At the PBEsol level, BiTlAg₂Cl₆ (space group R3) ((0001) in-plane biaxial strain of +3%) shows a total (electronic + ionic) dielectric constant of 15. According to r2SCAN, CaLaAsSe (space group R3m) has a unit cell dimension a of 4.333 angstrom, a lattice constant c of 20.95 angstrom, a mass per unit volume of 4.868 g/cm^3 and a mean NN distance of 3.015 angstrom. At the r²SCAN+rVV10 level, ZnNiV₄ (space group P4/mmm) shows a theoretical band-gap energy of 0.0 eV. At the PET-OMAD-S (machine-learned potential) level, Rh2PdAl3 (space group P4/mmm) shows a volume of 13 Å3/atom. According to SOGGA, W₂VNb (space group F-43m) has a density of states N(E) averaged over approximately E_F ± 0.2 eV of 0.773 states/eV per atom, a Fermi-surface average of v_F of 5.973 10⁵ m/s, a Drude ħω_p (rms average over x, y and z) of 7.630 eV and a direction-averaged ρλ of 6.229 10⁻¹⁶ Ω m². According to PET-OMAD-S (machine-learned potential), cubic NiP2 (space group Pa-3) has a bulk modulus of 165 GPa. According to r2SCAN, InScYN₃ (space group P3m1) ((10-10) in-plane biaxial strain of -2.25%) (remark: without LO-TO splitting) has a highest optical phonon frequency at Γ of 627 cm^-1. According to rSCAN, Mg₅CaSb₄ (space group P-3m1) has a volume of 27 Å3/atom. At the PET-OMAD-S (machine-learned potential) level, RhAgSe₂ (space group R3m) shows a single-crystal elastic constant C11 of 114.4 GPa, a single-crystal elastic constant C12 of 69.37 GPa, a single-crystal elastic constant C13 of 77.81 GPa, a single-crystal elastic constant C33 of 104.3 GPa and a single-crystal elastic constant C44 of -17.01 GPa. Experiment gives unstrained Cu2ZnSnSe4 (tetragonal (kesterite or stannite), I-4) a band gap of 0.95 eV (300 K, spectroscopic ellipsometry). According to HSE06, kesterite CZTSe ((001) in-plane biaxial strain of -1%) has a theoretical lowest direct bandgap of 0.783 eV. According to PBEsol, ordered CsBeBr₂.₅Cl₀.₅ (space group Cm) has a mean electronic dielectric constant ε_∞ of 2.940 and a static refractive index n(0) averaged over directions of 1.715. According to r²SCAN+rVV10, Ga₃CoY₂ (space group Cm) has a density of states N(E) averaged over approximately E_F ± 0.2 eV of 0.666 states/eV per atom. At the HLE17 level, Al₆Zn₃ZrHf₂ (space group C2/m) shows a density of states N(E) averaged over approximately E_F ± 0.4 eV of 0.273 states/eV per atom. According to PBEsol, Zr₂Sc₂O₇ (space group Fd-3m) (remark: doubtful) has a reciprocal of the direction-averaged inverse hole effective mass of 1.101 m₀. According to r2SCAN, ZnLi₂SiS₂Se₂ (space group C2) has a CBM effective mass of 0.25 m₀. According to PET-MAD-S 1.6 (machine-learned potential), Mg₆S₂Te₃Se (space group Cm) has a bulk modulus of 43 GPa. According to r2SCAN, Cu₅Ti (space group Cmmm) (with the lattice vectors of TiPt₅) has a mean NN distance of 2.755 angstrom and a mean distance d_avg of the 12 nearest atoms from the Cu site of 2.778 angstrom. Experimentally, PbNb2O6 (tungsten bronze) has a static permittivity of 225 (ceramic, 298 K). According to r2SCAN, lead metaniobate (space group C2/m) has a total (electronic + ionic) dielectric constant of 29. According to LDA, ordered CuBS₁.₅Se₀.₅ (space group C2) has a theoretical lowest direct bandgap of 1.502 eV. At the HSE06 level, Ba₂Br₅ (space group Ibam) ((001) in-plane biaxial strain of -2.25%) shows a theoretical band-gap energy of 0.0 eV. According to PBEsol, InIr₂Zr (space group I4/mmm) (remark: doubtful) has a Drude ħω_p (rms average over x, y and z) of 5.224 eV, a ħω_p,ab of 2.504 eV, a direction-averaged ρλ of 15.12 10⁻¹⁶ Ω m² and a bulk resistivity × MFP, basal plane of 58.44 10⁻¹⁶ Ω m². At the SevenNet-l3i5 (machine-learned potential) level, CrMo₄ (space group I4/m) shows a polycrystalline shear modulus in the Voigt-Reuss-Hill approximation of 39.19 GPa, a polycrystalline Young's modulus (Hill) of 111.4 GPa, a single-crystal elastic constant C11 of 285.8 GPa, a single-crystal elastic constant C12 of 211.0 GPa, a single-crystal elastic constant C13 of 202.8 GPa and a single-crystal elastic constant C33 of 314.6 GPa. At the PBEsol0 level, Hf₂N₂O (space group C2/m) shows a theoretical lowest direct bandgap of 3.744 eV. At the MACE-MPA-0 (machine-learned potential) level, AuHgRbS₂ (space group Cmme) shows a volume of 30 Å3/atom. According to MACE-MPA-0+D3(BJ) (machine-learned potential), Mg₅Cd₂S₇ (space group R3m) has a min. optical phonon freq. at Γ (imag. as negative) of 24.72 cm^-1. At the vdW-DF-C09 level, ScCu4Al (space group F-43m) (remark: without LO-TO splitting) shows a highest optical phonon frequency at Γ of 357 cm^-1. According to PBEsol, CuZn₂Pt (space group Cmmm) has a Hill-averaged Poisson ratio of 0.347, a longitudinal wave velocity of the polycrystalline aggregate of 4.510 km/s, a polycrystalline shear wave velocity of 2.181 km/s and a θ_D^el of 308.0 K. According to mBJ, GeBi₂Se₄ (space group R-3m) (1.5 GPa) has a theoretical band-gap energy of 0.7 eV. At the LDA level, Ga₇Cu (space group Fm-3m) shows a density of states N(E) averaged over approximately E_F ± 0.2 eV of 0.311 states/eV per atom. According to SevenNet-0 (machine-learned potential), OsNaF₆ (space group R-3) (remark: doubtful: the cell is unstable against strain in DFT) has a single-crystal elastic constant C11 of 23.81 GPa, a single-crystal elastic constant C12 of 37.47 GPa, a single-crystal elastic constant C13 of 18.98 GPa, a single-crystal elastic constant C33 of 27.93 GPa and a single-crystal elastic constant C44 of 6.03 GPa. According to PBEsol, ZnMg₂O₃ (space group P3m1) (3 GPa) has a volume of 12 Å3/atom. According to PET-OMAD-S (machine-learned potential), Mg₃Ca (space group P6₃/mmc) (remark: without LO-TO splitting) has a highest optical phonon frequency at Γ of 222 cm^-1.